First-principles data

Calculations on orthorhombic BaMo2O4 (Imma) with DFT (PBEsol) yield an average volume per atom of 14 Å3/atom.

With DFT (PBEsol), we obtain for rhombohedral Br2CsI4Rb (R-3m) an average volume per atom of 42 Å3/atom.

With hybrid DFT (HSE06), we obtain for ilmenite-type magnesium metasilicate (-1.5% biaxial strain in the (11-20) plane) an average volume per atom of 9 Å3/atom. In experiments on unstrained MgSiO3 (R-3), the volume is 8.75 Å³/atom (diffraction).

With PET-OMat-S (machine-learned potential), we obtain for monoclinic HgMgS3SeZn2 (Cm) an average volume per atom of 23 Å3/atom.

Calculations on cubic Br6Cs2Np (Fm-3m) with MS-PBEl (remark: doubtful: the cells may be in different spin or electronic states, so their differences needn't come from the stated change) yield an average volume per atom of 44 Å3/atom.

Calculations on monoclinic GeRh5 (C2/m) with DFT (PBEsol) yield an average volume per atom of 14 Å3/atom.

Calculations on alpha-bismuth trioxide (P21/c) (+4.5% biaxial strain in the (001) plane) with SevenNet-l3i5 (machine-learned potential) yield an average volume per atom of 18 Å3/atom. When unstrained Bi2O3 (P21/c) is measured, the volume is 16.47 Å³/atom (diffraction).

With MACE-MPA-0 (machine-learned potential), we obtain for tetragonal Al5FeHf (P4/mmm) (-2.4% biaxial strain in the (110) plane) an average volume per atom of 15 Å3/atom.

With PET-MAD-S 1.6 (machine-learned potential), we obtain for rhombohedral Hg2Te5Zn3 (R3m) an average volume per atom of 31 Å3/atom.

With PET-OMAD-S (machine-learned potential), we obtain for Hf3Ge2 (P4/mbm) (-3.6% biaxial strain in the (001) plane) an average volume per atom of 18 Å3/atom.

With hybrid DFT (HSE06), we obtain for trigonal MgO3Zn2 (P-3m1) (+1.6% biaxial strain in the (0001) plane) an average volume per atom of 10 Å3/atom.

Calculations on MnFeGe2 (P4/mmm) (-2.25% biaxial strain in the (100) plane) with DFT (r2SCAN) (remark: doubtful: this method may have relaxed the cell to another structure than the given one) yield an average volume per atom of 15 Å3/atom.